Calculated properties

bcc nickel by EAM (force field) -> volume 10.7 Å³/atom; vs observed: Ni (Fm-3m): volume 10.94 Å³/atom (293 K, diffraction)
Ni4SiGe3 (Pm) by GGA-PBEsol -> lattice constant a 5.247 Å, lattice constant b 3.432 Å, lattice constant c 5.675 Å, density 7.812 g/cm³, mean distance to the nearest neighbour 2.307 Å, β of the conventional cell 90.05 °
hexagonal gold monoiodide (P6₃mc) by HSE -> computed smallest direct gap 0.266 eV
wurtzite boron phosphide (P6₃mc) by GGA-PBE (remark: doubtful: it includes the strain energy of another functional's geometry) -> formation energy -0.42 eV/atom; vs observed: BP (F-43m): formation enthalpy -115.5 kJ/mol (298 K, fluorine combustion calorimetry)
WGe2SiO8 (Immm), -1.2% biaxial strain in the (001) plane by LDA -> density of states within about 0.4 eV of the Fermi level 0.217 states/eV per atom, energy relative to the unstrained cell 5.291 meV/atom, mean in-plane stress, positive in tension -7.701 GPa
KLaZr2O6 (Amm2) by LDA (remark: doubtful: it includes the strain energy of another functional's geometry) -> formation energy -3.59 eV/atom
rhombohedral Au4 Ru1 (R3̄m), biaxially strained by +1.5% in the (0001) plane, cell otherwise fixed by GGA-PBE (remark: doubtful) -> energy relative to the unstrained cell 8.195 meV/atom
tetragonal ordered W₀.₇₅Mo₀.₂₅O₃ (P4) by SCAN (remark: doubtful) -> hole mass (harmonic mean over directions) 1.776 m_e
rhombohedral Cu3 Ni1 (R3̄m) by GGA-PBEsol -> density of states within about 0.2 eV of the Fermi level 0.509 states/eV per atom, mean Fermi velocity 5.480 10⁵ m/s
cubic gadolinium mononitride (Fm3̄m), (110) in-plane biaxial strain of +1% by PBEsol+D3 -> net magnetic moment 3.50 μB/atom; vs observed: unstrained GdN (Fm-3m): saturation moment per atom 3.3 μB (0 K)
ZrSnS4, sheet, +2% uniaxial strain in its plane, at right angles to a shortest lattice vector by MACE-MPA-0 (machine-learned potential) (remark: without LO-TO splitting) -> highest zone-center phonon frequency 295 cm-1
cubic Cr3 N1 Zn1 (Pm3̄m) by GGA-PBEsol -> computed band gap 0.00 eV
hexagonal gallium(III) phosphide (P6₃mc), lattice fixed to that of InP by GGA-PBE (remark: doubtful) -> elastic constant C44 29.31 GPa, Poisson's ratio (Hill average) -0.038, longitudinal speed of sound in a polycrystal 4.407 km/s, transverse speed of sound in a polycrystal 3.172 km/s, elastic Debye temperature 342.7 K; vs observed: unstrained GaP (F-43m): Poisson's ratio 0.305 (298 K), longitudinal speed of sound 6.32 km/s (298 K), transverse speed of sound 3.75 km/s; unstrained GaP (sphalerite, F-43m): Debye temperature 446 K
Hf2 Se6 Zr1, two-dimensional (2D) nanosheet by GGA-PBEsol -> formation energy -1.31 eV/atom
LaFeO3 (R3m) by revTPSS (remark: doubtful) -> hole mass (harmonic mean over directions) 0.698 m_e
SbFeO3 (R3c), +1% biaxial strain in the (0001) plane by LDA+U -> largest spin moment on one atom 4.221 μB
hexagonal C2 Nb1 Zr1 (P6̄m2) by GGA-PBE -> density 6.884 g/cm³, mean distance to the nearest neighbour 2.309 Å, lattice constant a 3.158 Å, lattice constant c 5.815 Å, mean distance from the Zr site to its 6 nearest neighbours 2.380 Å
1T-platinum ditelluride by r²SCAN+rVV10 -> lowest optical phonon at the zone centre (negative if imaginary) 105.2 cm⁻¹
wurtzite SiGe (P63mc), +2.4% biaxial strain in the (0001) plane by vdW-DF-cx -> computed band gap 0.00 eV; vs observed: Si0.5Ge0.5 (alloy, amorphous): optical gap 1.45 eV (film, hydrogenated a-Si,Ge:H, about 50 at.% Ge, glow discharge, Tauc plot)
tetragonal ordered Ba₀.₅Ca₀.₅Hf₀.₅Ti₀.₅O₃ (I4̄) by MACE-MPA-0 (machine-learned potential) -> volume 13.2 Å³/atom
cubic Co1 Fe2 Ni1 (Fm3̄m), P = 6 GPa by SevenNet-l3i5 (machine-learned potential) -> volume 10.5 Å³/atom
TiTaGe2 (Pmm2), +2.4% biaxial strain in the (001) plane by GGA-PBEsol -> lattice constant a 3.030 Å, lattice constant b 4.311 Å, lattice constant c 5.026 Å, density 9.462 g/cm³, mean distance to the nearest neighbour 2.741 Å, shortest distance from Ta to its first shell of neighbours 2.755 Å
rhombohedral ordered OsGe₀.₂₅Si₀.₇₅ (R3) by PET-OMat-S (machine-learned potential) -> elastic constant C44 60.96 GPa
LiNbO3 (C2/m) by SevenNet-0 (machine-learned potential) -> volume 12.6 Å³/atom; vs observed: LiNbO3 (R3c): volume 10.62 Å³/atom (300 K, diffraction)
tetragonal tin(IV) sulfide (I4̄2d) by r²SCAN -> lowest optical phonon at the zone centre (negative if imaginary) 75.55 cm⁻¹
orthorhombic ordered Nb₀.₅Ta₀.₅Si (Pmmm) by PET-OMat-S (machine-learned potential) -> lowest optical phonon at the zone centre (negative if imaginary) -98.47 cm⁻¹
monoclinic Cu1 Sn3 (C2/m), P = 4 GPa by GGA-PBEsol -> density of states within about 0.2 eV of the Fermi level 0.437 states/eV per atom
hexagonal Be3 In1 P1 Sb2 (P6̄m2), lattice fixed to that of Be₃InPAs₂ by r²SCAN -> mean distance to the nearest neighbour 2.262 Å, mean distance from the Sb site to its 3 nearest neighbours 2.369 Å
monoclinic Mo1 S8 Sn3 (Pm) by r²SCAN (remark: doubtful: it includes the strain energy of another functional's geometry) -> formation energy -0.48 eV/atom
tetragonal Mo2 Si8 Ta1 W1 (I4̄m2), (001) in-plane biaxial strain of +3% by r²SCAN -> computed band gap 0.00 eV
hexagonal Nb4 O1 Sb2 (P6̄m2) by WC (remark: doubtful) -> density of states within about 0.2 eV of the Fermi level 0.323 states/eV per atom
trigonal ordered Cd₀.₂₅Zn₀.₇₅S₀.₆₂₅Se₀.₃₇₅ (P3m1) by GGA-PBE -> mean electron effective mass 0.13 m_e